Within EAM (force field), tetragonal TiCuAl2 (P4/mmm) (remark: doubtful: it relaxed to a cell whose proportions differ from the given one's by over 8%) is found to have an arithmetic mean of the Voigt and Reuss shear moduli of 35.58 GPa, a Young's modulus E in the Hill approximation of 92.70 GPa, a C11 of 110.8 GPa, a C12 of 75.02 GPa, a C13 of 59.96 GPa and a C33 of 98.62 GPa.
Within PET-MAD-S 1.6 (machine-learned potential), trigonal W2HfSi2C5 (P3m1) is found to have an arithmetic mean of the Voigt and Reuss shear moduli of 79.63 GPa, a Young's modulus E in the Hill approximation of 211.6 GPa, a C11 of 306.5 GPa, a C12 of 119.0 GPa, a C13 of 157.0 GPa and a C33 of 398.7 GPa.
Within PET-OMAD-S (machine-learned potential), cubic CaPdAu4 (F-43m) is found to have an arithmetic mean of the Voigt and Reuss shear moduli of 42.51 GPa, a Young's modulus E in the Hill approximation of 114.6 GPa, a C11 of 167.7 GPa, a C12 of 104.2 GPa, a C44 of 51.71 GPa and a Poisson's ratio ν_H in the Hill approximation of 0.348.
rhombohedral Sc4In2GaN7 (R3m) was studied in PET-MAD-S 1.6+D3(BJ) (machine-learned potential), where its arithmetic mean of the Voigt and Reuss shear moduli equals 126.3 GPa, its Young's modulus E in the Hill approximation equals 315.9 GPa, its C11 equals 403.5 GPa, its C12 equals 133.4 GPa, its C13 equals 101.4 GPa and its C33 equals 421.0 GPa.
HfTiCN (Pmn21) was studied in PET-MAD-S 1.6 (machine-learned potential), where its arithmetic mean of the Voigt and Reuss shear moduli equals 141.7 GPa, its Young's modulus E in the Hill approximation equals 350.7 GPa, its Poisson's ratio ν_H in the Hill approximation equals 0.237, its longitudinal sound speed in the polycrystalline material equals 6.739 km/s, its polycrystalline transverse sound velocity equals 3.955 km/s and its elastic Debye temperature θ_D equals 577.2 K. Experiment gives HfTiCN (alloy, Fm-3m) a Poisson's ratio of 0.21 (sound velocity).
Within DFT-PBEsol, triclinic Lu5InWO12 (P1) is found to have an arithmetic mean of the Voigt and Reuss shear moduli of 68.88 GPa, a Young's modulus E in the Hill approximation of 180.1 GPa, a Poisson's ratio ν_H in the Hill approximation of 0.307, a longitudinal sound speed in the polycrystalline material of 5.112 km/s and a polycrystalline transverse sound velocity of 2.698 km/s.
Y5SbAs4 (Immm) was studied in SevenNet-l3i5 (machine-learned potential), where its arithmetic mean of the Voigt and Reuss shear moduli equals 36.74 GPa, its Young's modulus E in the Hill approximation equals 94.27 GPa, its Poisson's ratio ν_H in the Hill approximation equals 0.283, its longitudinal sound speed in the polycrystalline material equals 4.681 km/s, its polycrystalline transverse sound velocity equals 2.575 km/s and its elastic Debye temperature θ_D equals 288.6 K.
PdAgZn2 (Fm-3m) was studied in PET-OMAD-S (machine-learned potential), where its arithmetic mean of the Voigt and Reuss shear moduli equals 23.19 GPa, its Young's modulus E in the Hill approximation equals 65.72 GPa, its C11 equals 133.0 GPa, its C12 equals 130.7 GPa, its C44 equals 71.99 GPa and its Poisson's ratio ν_H in the Hill approximation equals 0.417.
Within MACE-MPA-0 (machine-learned potential), orthorhombic Sc2Co2MnRuGe4 (C222) (remark: not the ground state) is found to have an arithmetic mean of the Voigt and Reuss shear moduli of 43.06 GPa, a Young's modulus E in the Hill approximation of 114.7 GPa, a Poisson's ratio ν_H in the Hill approximation of 0.332, a longitudinal sound speed in the polycrystalline material of 4.976 km/s, a polycrystalline transverse sound velocity of 2.497 km/s and an elastic Debye temperature θ_D of 332.8 K.
Within SevenNet-l3i5 (machine-learned potential), rhombohedral Mg2Ga2O5 (R3m) is found to have an arithmetic mean of the Voigt and Reuss shear moduli of 44.54 GPa, a Young's modulus E in the Hill approximation of 121.4 GPa, a C11 of 210.5 GPa, a C12 of 147.4 GPa, a C13 of 91.03 GPa and a C33 of 247.2 GPa.
Within MACE-MPA-0+D3(BJ) (machine-learned potential), TlIn3H4Se4 (P1) is found to have an arithmetic mean of the Voigt and Reuss shear moduli of 7.33 GPa, a Young's modulus E in the Hill approximation of 17.89 GPa and a Poisson's ratio ν_H in the Hill approximation of 0.220.
Within SevenNet-l3i5 (machine-learned potential), tetragonal BaIn2O4 (I4_1/amd) is found to have an arithmetic mean of the Voigt and Reuss shear moduli of 23.64 GPa, a Young's modulus E in the Hill approximation of 66.02 GPa, a Poisson's ratio ν_H in the Hill approximation of 0.396, a longitudinal sound speed in the polycrystalline material of 4.765 km/s, a polycrystalline transverse sound velocity of 1.974 km/s and an elastic Debye temperature θ_D of 259.4 K.
RbKTe5 (Cm) was studied in DFT-PBEsol, where its arithmetic mean of the Voigt and Reuss shear moduli equals 8.70 GPa, its Young's modulus E in the Hill approximation equals 22.73 GPa, its Poisson's ratio ν_H in the Hill approximation equals 0.306, its longitudinal sound speed in the polycrystalline material equals 2.520 km/s, its polycrystalline transverse sound velocity equals 1.332 km/s and its elastic Debye temperature θ_D equals 133.2 K.
cubic Ba3AsBr3 (Pm-3m) was studied in PET-OMat-S (machine-learned potential), where its arithmetic mean of the Voigt and Reuss shear moduli equals 15.22 GPa, its Young's modulus E in the Hill approximation equals 37.77 GPa, its C11 equals 60.98 GPa, its C12 equals 5.98 GPa, its C44 equals 10.01 GPa and its Poisson's ratio ν_H in the Hill approximation equals 0.241.
tetragonal Cs2MgPbS4 (I-42m) was studied in PET-OMAD-S (machine-learned potential), where its arithmetic mean of the Voigt and Reuss shear moduli equals 12.30 GPa, its Young's modulus E in the Hill approximation equals 30.92 GPa, its C11 equals 40.23 GPa, its C12 equals 7.14 GPa, its C13 equals 5.79 GPa and its C33 equals 81.52 GPa.
cubic Ca2HgSi (Fm-3m) was studied in HISS+SOC, where its arithmetic mean of the Voigt and Reuss shear moduli equals 33.46 GPa, its Young's modulus E in the Hill approximation equals 80.13 GPa, its C11 equals 91.18 GPa, its C12 equals 20.66 GPa, its C44 equals 32.30 GPa and its Poisson's ratio ν_H in the Hill approximation equals 0.198.
CsRbPb2STe2 (Cm) was studied in MACE-MPA-0 (machine-learned potential) (remark: doubtful: it relaxed to a cell whose proportions differ from the given one's by over 8%), where its arithmetic mean of the Voigt and Reuss shear moduli equals 4.32 GPa, its Young's modulus E in the Hill approximation equals 11.60 GPa, its highest zone-center phonon frequency of the computed cell equals 178.2 1/cm, its Cs2Pb2STe2–Rb2Pb2STe2 mixing energy (C2/m endmembers as reference) equals 2.530 meV/atom, its Poisson's ratio ν_H in the Hill approximation equals 0.342 and its longitudinal sound speed in the polycrystalline material equals 1.928 km/s.
monoclinic Cu2HgTiSSe3 (Cm) was studied in PET-MAD-S 1.6 (machine-learned potential), where its arithmetic mean of the Voigt and Reuss shear moduli equals 16.09 GPa, its Young's modulus E in the Hill approximation equals 44.57 GPa, its Poisson's ratio ν_H in the Hill approximation equals 0.385, its longitudinal sound speed in the polycrystalline material equals 3.813 km/s, its polycrystalline transverse sound velocity equals 1.647 km/s and its elastic Debye temperature θ_D equals 196.1 K.
Within SevenNet-0 (machine-learned potential), tetragonal YAg5Sb (P4/mmm) (remark: doubtful: it relaxed to a cell whose proportions differ from the given one's by over 8%) is found to have an arithmetic mean of the Voigt and Reuss shear moduli of 11.67 GPa, a Young's modulus E in the Hill approximation of 33.05 GPa, a C11 of 70.66 GPa, a C12 of 66.63 GPa, a C13 of 54.47 GPa and a C33 of 103.5 GPa.
Within PET-OMat-S (machine-learned potential), tetragonal Ti2IrNiCu2Al2 (P-4m2) is found to have an arithmetic mean of the Voigt and Reuss shear moduli of 49.30 GPa, a Young's modulus E in the Hill approximation of 134.0 GPa, a C11 of 255.2 GPa, a C12 of 71.82 GPa, a C13 of 145.9 GPa and a C33 of 187.0 GPa.
Within SevenNet-l3i5 (machine-learned potential), TlSbF4 (C2) (remark: doubtful: it relaxed to a cell whose proportions differ from the given one's by over 8%) is found to have an arithmetic mean of the Voigt and Reuss shear moduli of 2.78 GPa, a Young's modulus E in the Hill approximation of 6.97 GPa, a Poisson's ratio ν_H in the Hill approximation of 0.252, a longitudinal sound speed in the polycrystalline material of 1.288 km/s, a polycrystalline transverse sound velocity of 0.742 km/s and an elastic Debye temperature θ_D of 87.52 K.
rhombohedral Ge4CuSSe4 (R3m) was studied in MACE-MPA-0 (machine-learned potential), where its arithmetic mean of the Voigt and Reuss shear moduli equals 9.02 GPa, its Young's modulus E in the Hill approximation equals 24.24 GPa, its C11 equals 72.88 GPa, its C12 equals 33.67 GPa, its C13 equals 14.35 GPa and its C33 equals 20.27 GPa.
Within DFT-PBEsol, trigonal SrPbF6 (P312) is found to have an arithmetic mean of the Voigt and Reuss shear moduli of 10.27 GPa, a Young's modulus E in the Hill approximation of 26.17 GPa, a C11 of 21.57 GPa, a C12 of 12.56 GPa and a C13 of 19.96 GPa.
Within PET-OMat-S (machine-learned potential), Ga3Al2AsP4 (Imm2) is found to have an arithmetic mean of the Voigt and Reuss shear moduli of 46.95 GPa, a Young's modulus E in the Hill approximation of 116.4 GPa, a Poisson's ratio ν_H in the Hill approximation of 0.240, a Vickers hardness predicted by an empirical model of 7.089 GPa, a longitudinal sound speed in the polycrystalline material of 6.186 km/s and a polycrystalline transverse sound velocity of 3.619 km/s.